- tetragonal Al2RuNi in P4/mmm, No. 123: DFT-PBEsol elastic Debye temperature 558.2 K
- cubic Co in Fm-3m, No. 225: vdW-DF2 elastic Debye temperature 448.6 K [experiment: Debye temperature 410 K (cubic)]
- monoclinic InScY2N4 in P2/m, No. 10: DFT-r2SCAN elastic Debye temperature 596.9 K
- tetragonal GeCuPF in P4/mmm, No. 123: DFT-PBE elastic Debye temperature 389.6 K
- monoclinic Sn2GeSi5 in Cm, No. 8: GFN1-xTB (tight binding) elastic Debye temperature 323.7 K
- tetragonal SiGe3 in P-4m2, No. 115: r²SCAN+rVV10 elastic Debye temperature 420.0 K
- hexagonal MgHgS2 in P63mc, No. 186: DFT (LDA) elastic Debye temperature 204.2 K
- marcasite-type FeSe2: PBE+D3(BJ) elastic Debye temperature 481.2 K [experiment: Debye temperature 366 K (calorimetric)]
- Ni2CN in P4/mmm: DFT-PBE elastic Debye temperature 491.1 K
- tetragonal BaK2GeO4 in I-4, No. 82: DFT-PBEsol elastic Debye temperature 171.0 K
- cubic Ni in Fm-3m, No. 225: revPBE elastic Debye temperature 482.5 K [experiment: Debye temperature 450 K (face-centered cubic, calorimetric, low-temperature specific heat)]
- cubic SnCo in Pm-3m, No. 221: DFT-r2SCAN elastic Debye temperature 175.6 K
- monoclinic Ge13C3 in Cm, No. 8: PET-OMat-S (machine-learned potential) elastic Debye temperature 370.6 K
- tetragonal Al2PAs in P-4m2, No. 115: DFT-PBE elastic Debye temperature 453.9 K
- RbTa2O5 in Cmmm: SevenNet-0 (machine-learned potential) elastic Debye temperature 448.9 K
- tetragonal NbZrC2 in P4/mmm, No. 123: DFT-PBEsol elastic Debye temperature 760.5 K
- trigonal AlInScN3 in P3m1, No. 156: DFT-PBE elastic Debye temperature 665.1 K
- wurtzite AlAs in P63mc: DFT-PBE elastic Debye temperature 382.0 K [experiment: AlAs (cubic, F-43m): Debye temperature 417 K (300 K)]
- Li2TaNbO6 in R-3: DFT-PBEsol elastic Debye temperature 610.1 K
- CdCoSe2 in Cm: MACE-MPA-0 (machine-learned potential) elastic Debye temperature 151.5 K
- trigonal SiSn in P-3m1, No. 164: DFT-PBE elastic Debye temperature 235.8 K
- monoclinic HfO2 in P21/c: DFT-PBEsol elastic Debye temperature 462.6 K [experiment: Debye temperature 484 K (polycrystal, from elastic constants, from sonic-resonance elastic moduli)]
- Zn2Cd2SeTe3 in R3m: DFT-PBE elastic Debye temperature 190.1 K
- tetragonal AlRu2Nb in P4/mmm, No. 123: DFT (LDA) elastic Debye temperature 489.4 K
- RuFeSe4 in P2/m: WC elastic Debye temperature 440.4 K
- β-tin Si: PET-OMAD-S (machine-learned potential) elastic Debye temperature 521.6 K [experiment: Si (Fd-3m): Debye temperature 636 K (calorimetric, near 0 K, from T^3 law)]
- tetragonal PaYO4 in I41/amd, No. 141: DFT-PBEsol elastic Debye temperature 465.7 K
- trigonal AlGaInN3 in P3m1, No. 156: DFT-PBE elastic Debye temperature 635.9 K
- monoclinic B5AlP4As2 in Cm, No. 8: MACE-MPA-0 (machine-learned potential) elastic Debye temperature 581.9 K
- Ba3Al2Pb2 in Immm: vdW-DF-C09 elastic Debye temperature 180.6 K
- rhombohedral Ga2TeS in R-3m, No. 166: DFT (LDA) elastic Debye temperature 247.3 K
- hexagonal GeTe in P63/mmc, No. 194: PET-OMAD-S (machine-learned potential) elastic Debye temperature 230.0 K [experiment: GeTe (R3m): Debye temperature 166 K (calorimetric, from liquid-helium-range heat capacity)]